Simulation summary

Calculations on PtSb₇Te₁₆F₄₈ (P1) with r2SCAN+rVV10 yield an atomic volume of 18 Å³ per atom.
With r2SCAN+rVV10, we obtain for Sc₃InS₆ (scandium indium sulfide) (I4₁/amd) an atomic volume of 23 Å³ per atom.
Calculations on Pd₃AuBi₈ intermetallic (R3̄) with r2SCAN yield an atomic volume of 26 Å³ per atom.
Calculations on La₃Pt₂ intermetallic (R3̄) with r2SCAN yield an atomic volume of 28 Å³ per atom.
Calculations on CuCrTeO₆ (P4₂nm) with r2SCAN+U yield an atomic volume of 10 Å³ per atom.
Experiment gives Ba4In6O13 (Iba2) a volume of 15.51 Å³/atom (diffraction). With HSE06, we obtain for Ba₄In₆O₁₃ (barium indium oxide) (Iba2) an atomic volume of 16 Å³ per atom.
With r2SCAN, we obtain for Pt17Zn4Sb2S (P4mm) (no spin) an atomic volume of 16 Å³ per atom.
Calculations on Ga₇Sn₈WF₄₀ (gallium tin tungsten fluoride) (P1̄) with r2SCAN yield an atomic volume of 14 Å³ per atom.
Experiment gives NaCaSiO3(OH) (P21) a volume of 11.62 Å³/atom (diffraction). With r2SCAN, we obtain for NaCaSiO₃(OH) (P2₁) an atomic volume of 12 Å³ per atom.
As measured, VPd3 (I4/mmm) has a volume of 14.34 Å³/atom (diffraction). With r2SCAN, we obtain for D022 VPd₃ (I4/mmm) an atomic volume of 14 Å³ per atom.
Experimentally, Co2SiO4 (Pnma) has a volume of 10.57 Å³/atom (diffraction). With r2SCAN, we obtain for spinel Co₂SiO₄ an atomic volume of 10 Å³ per atom.
Calculations on Ag4Cu8WP3S16 (Cm) with r2SCAN yield an atomic volume of 19 Å³ per atom.
Calculations on La7Cu16FeO32 (C2) with HSE06 yield an atomic volume of 12 Å³ per atom.
With r2SCAN, we obtain for LiPd₂Tl intermetallic (I4/mmm) an atomic volume of 16 Å³ per atom.
With r2SCAN+rVV10, we obtain for AgInTeS (I2₁2₁2₁) an atomic volume of 28 Å³ per atom.
With r2SCAN, we obtain for Ba₂Sn₃O₈ (barium tin oxide) (C2/m) an atomic volume of 16 Å³ per atom.